r2SCAN with the coupling to phonons run on 1T-RhTe2 [P-3m1] finished: γ (r2SCAN) = 7.54 mJ/(mol K²)
DFT (r2SCAN) run on cubic CaY3 intermetallic [No. 221] finished: volumetric mass density = 3.57 g/cc, decomposition energy (negative if stable) = 139 meV per atom, cohesive energy = 3.47 eV/atom, density of states at the Fermi level = 0.79 per eV per atom
DFT (r2SCAN) run on trigonal magnesium aluminum germanide MgAl2Ge2 [No. 164] finished: volumetric mass density = 3.77 g/cc, decomposition energy (negative if stable) = -31 meV per atom, density of states at the Fermi level = 0.08 per eV per atom
DFT (r2SCAN) run on rock-salt ScN finished: volumetric mass density = 4.30 g/cc, decomposition energy (negative if stable) = -280 meV per atom, cohesive energy = 6.59 eV/atom [lab value: density = 4.298 g/cm³ (X-ray), cohesive energy = 6.7 eV per atom (rock-salt)]
hybrid DFT (HSE06) run on monoclinic sodium beryllium hydride Na2BeH4 [No. 11] finished: calculated E_gap = 5.70 eV
r2SCAN+rVV10 with independent particles and r2SCAN+rVV10's gap run on rhombohedral sodium lithium calcium phosphide Na2Li2CaP2 [No. 166] finished: independent-particle electronic dielectric constant = 7.03, difference in optical absorption threshold between polarizations = 0.13 eV
DFT (r2SCAN) run on Ba3Nb16O23 [Cmmm] finished: average volume per atom = 13.0 A^3/atom
r2SCAN+rVV10 run on zinc-blende MnTe finished: highest hole effective mass in any crystal direction = 3.76 m_e, separation ΔE between the top valence band and the next lower band at the hole band edge = 0.08 eV, smallest vertical gap to the next band up among states near the conduction band edge = 0.30 eV, minimum VB1–VB2 splitting over states near the VBM = 0.00 eV [lab value: MnTe (hexagonal, P63/mmc): hole mass = 0.47 m_e (5e+19 carriers per cm³, 77 to 240 K, p-type, from thermopower)]
r2SCAN+rVV10 run on Rb3InAs2 [Ibam] finished: average volume per atom = 36.0 A^3/atom
r2SCAN+rVV10 run on rhombohedral InSb2Se4Br [No. 160] finished: calculated E_gap = 0.83 eV [lab value: InSb2Se4Br (C2/m): band gap = 1.35 eV (UV-vis diffuse reflectance)]
DFT (r2SCAN) run on cubic MgTl3 intermetallic [No. 221] finished: volumetric mass density = 9.74 g/cc, decomposition energy (negative if stable) = 67 meV per atom, cohesive energy = 1.95 eV/atom, density of states at the Fermi level = 0.42 per eV per atom
RPBE run on cubic hafnium nickel antimonide Hf3Ni3Sb4 [No. 220], compare: mixture finished: RPBE equilibrium volume = 19.29 A^3/atom, ΔEf (RPBE) = -0.525 eV/atom